First-principles data

formula & symmetry & system & functional & ionisation energy [eV] & experiment \\
\hline
Ba$_{4}$MgSi$_{2}$N$_{6}$ & Fddd, no. 70 & (010)-oriented surface, terminated by N over Ba$_{4}$MgSi$_{2}$N$_{4}$, from the bulk band edges & HSE06 & 3.1 & - \\
RuPSe & P2$_{1}$/c, no. 14 & (100)-oriented surface, terminated by Se over Ru, from the bulk band edges & HSE06 & 5.5 & - \\
Hf2Pd2InSb & I-42d & (101) surface, ending in Pd over HfSb, from the bulk band edges & r2SCAN & 4.2 & - \\
copper titanium fluoride CuTiF$_{6}$ & P$\bar{1}$, no. 2 & (010)-oriented surface, terminated by F over 2 F, from the bulk band edges & r2SCAN & 8.1 & - \\
ScCrF6 & Fm-3m & (110) surface, ending in half a plane of F over ScCrF2, from the bulk band edges & HSE06 & 10.6 & - \\
yttrium titanium oxide Y$_{3}$Ti$_{4}$O$_{12}$ & Pnma, no. 62 & (100)-oriented surface, terminated by 2 O over Y and O, from the bulk band edges & HSE06 & 4.1 & - \\
CsUO$_{2}$(SeO$_{3}$)Cl & P2$_{1}$/c, no. 14 & (011)-oriented surface, terminated by Cl over O, from the bulk band edges & HSE06 & 8.1 & - \\
alpha-Ga2O3 & R-3c & (01-12) surface, ending in O over Ga, from the bulk band edges & HSE06 & 7.9 & - \\
ordered InAs$_{0.75}$P$_{0.25}$ & Pmm2, no. 25 & (100)-oriented surface, terminated by In$_{2}$AsP over In$_{2}$As$_{2}$, from the bulk band edges & HSE06 & 5.3 & - \\
HgC4N3H5Cl2 & P21/m & (011) surface, ending in Cl (out of HCl2) over Hg, from the bulk band edges & HSE06 & 7.2 & - \\
MgZnSi$_{2}$As$_{4}$ & I$\bar{4}$, no. 82 & (001)-oriented surface, terminated by half a layer of MgSi over 2 As, from the bulk band edges & HSE06 & 4.7 & - \\
ordered Hg$_{0.5}$Cd$_{0.5}$Te & Cm, no. 8 & (010)-oriented surface, terminated by HgCdTe$_{2}$ over HgCdTe$_{2}$, from the bulk band edges & HSE06 & 5.5 & - \\
TcP3 & Pnma & (011) surface, ending in P over TcP2, from the bulk band edges & r2SCAN & 4.9 & - \\
BaBi2S4 & Cmcm & (100) surface, ending in BaBi2S4 over BaBi2S4, from the bulk band edges & r2SCAN+rVV10 & 5.1 & - \\
barium indium gallium oxide Ba$_{2}$InGaO$_{5}$ & Imma, no. 74 & (130)-oriented surface, terminated by half a layer of Ga over O, from the bulk band edges & r2SCAN & 4.5 & - \\
ThCr2Si2-type BaZn$_{2}$P$_{2}$ & - & (101)-oriented surface, terminated by half a layer of Ba over Zn, from the bulk band edges & HSE06 & 2.7 & BaZn2P2 (I4/mmm): ionisation energy 4.9 eV (powder, photoelectron yield spectroscopy) \\
intermetallic SrMg$_{2}$Bi$_{2}$ & P$\bar{3}$m1, no. 164 & (10$\bar{1}$1)-oriented surface, terminated by Mg over Bi, from the bulk band edges & HSE06 & 3.9 & - \\
Al$_{4}$(P$_{2}$S$_{6}$)$_{3}$ & C2, no. 5 & (001)-oriented surface, terminated by 9 S over 3 P, from the bulk band edges & HSE06 & 6.9 & - \\
SrGe(PO$_{4}$)$_{2}$ & C2/m, no. 12 & (11$\bar{2}$)-oriented surface, terminated by O over O and 2 O, from the bulk band edges & HSE06 & 9.1 & - \\
silver cobalt fluoride AgCoF$_{3}$ & R$\bar{3}$c, no. 167 & (11$\bar{2}$0)-oriented surface, terminated by 2 F over F, from the bulk band edges & r2SCAN+U & 6.5 & - \\
Rb$_{4}$CuSi$_{2}$O$_{7}$ & P$\bar{1}$, no. 2 & (10$\bar{1}$)-oriented surface, terminated by Rb over Rb and 2 O, from the bulk band edges & HSE06 & 4.3 & - \\
Hf$_{3}$GeO$_{8}$ & I$\bar{4}$2m, no. 121 & (001)-oriented surface, terminated by 2 O over HfGe, from the bulk band edges & r2SCAN & 8.0 & - \\
strontium lanthanum tantalum nitride SrLa$_{2}$Ta$_{2}$N$_{6}$ & I4/mmm, no. 139 & (101)-oriented surface, terminated by TaN over N, from the bulk band edges & HSE06 & 3.8 & - \\
zinc iridium fluoride ZnIrF$_{6}$ & R$\bar{3}$, no. 148 & (10$\bar{1}$1)-oriented surface, terminated by half a layer of Zn over F, from the bulk band edges & r2SCAN & 7.5 & - \\